DFT results

Crystal	Space group	Theory	Linear birefringence	Refractive index	experimental value
K3NaMo2O8	P-3m1	HSE06, of the electrons alone, at long wavelengths	0.026	1.585	-
sodium cyanate	R3m	HSE06, of the electrons alone, at long wavelengths	0.241	1.442	refractive index 1.39 (powder, at 589 nm, in the basal plane, grain immersion)
LiCaAs	P63/mmc	r²SCAN, of the electrons alone, at long wavelengths	0.294	2.843	-
PtGa2Se4	I4/m	r²SCAN, of the electrons alone, at long wavelengths	0.117	2.916	-
NaBeAs	P63/mmc	r²SCAN, of the electrons alone, at long wavelengths	0.410	2.666	-
Cs3LaI4Br2	P21/c	r²SCAN, of the electrons alone	0.022	1.723	-
barium azide	C2/m	HSE06, of the electrons alone, at long wavelengths	0.473	1.619	-
NaCaLaN2	P3m1	r²SCAN, of the electrons alone, at long wavelengths	0.143	2.526	-
Cs2SnSe3	C2/m	r²SCAN, of the electrons alone	0.150	2.003	-
phosphorus oxynitride	Ima2	HSE06, of the electrons alone, at long wavelengths	0.214	1.684	-
CsNaPdP2	Cmcm	r²SCAN, of the electrons alone, at long wavelengths	1.103	2.939	-
SbTeCl	Pnma	r²SCAN, of the electrons alone, at long wavelengths	0.799	3.003	-
Rb2Te2	P-62m	r²SCAN, of the electrons alone, at long wavelengths	0.635	2.000	-
tetragonal bismuth oxyiodide	P4/nmm	r²SCAN, of the electrons alone, at long wavelengths	0.444	2.640	-
bismuth selenoiodide	Pnma	r²SCAN, of the electrons alone, at long wavelengths	0.392	3.221	-
Ca2CdAs2	Cmc21	r²SCAN, of the electrons alone, at long wavelengths	0.092	3.040	-
R-niobium pentoxide	C2/m	r²SCAN, of the electrons alone	0.086	2.181	Nb2O5 (B, C2/c): refractive index 2.64 (at 632.8 nm)
NaAlS2	I4/mcm	r²SCAN, of the electrons alone, at long wavelengths	0.142	2.077	-
SrPb2I6	P-31m	r²SCAN, of the electrons alone	0.205	2.176	-
Al2Te5	C2/m	r²SCAN, of the electrons alone	1.213	3.165	-
LiCa2ScSe4	Cmmm	r²SCAN, of the electrons alone, at long wavelengths	0.151	2.425	-
Ba2(NO3)(OH)3	P-62m	r²SCAN, of the electrons alone, at long wavelengths	0.050	1.667	size of the birefringence 0.08 (at 589.6 nm, retardation in a polarizing microscope)
Si3(BO3)4	I-43d	r²SCAN, of the electrons alone, at long wavelengths	0.000	1.474	-
HgZnTe2	R3m	r²SCAN, of the electrons alone, at long wavelengths	0.018	3.263	-